compound; symmetry; case; theory; remark; result; observed
cubic magnesium zinc oxide (Mg₃ZnO₄); Pm3̄m, No. 221; -; LDA; without LO-TO splitting; highest phonon wavenumber at q = 0 (without LO–TO splitting) 531 cm⁻¹; -
Ge5Sn3; P3m1; -1% biaxial strain in the (11-20) plane; GGA-PBE; -; V/N 28.0 A^3/atom; -
zinc-blende GaSb; -; lattice fixed to that of AlSb; HSE06; -; calculated minimum direct energy gap 0.609 eV; unstrained GaSb (F-43m): band gap 0.67 eV
orthorhombic CaTiO₂Se; Pmm2, No. 25; -; r²SCAN; -; lowest optical-branch frequency at the BZ center (negative for an imaginary mode) -182.7 cm⁻¹; -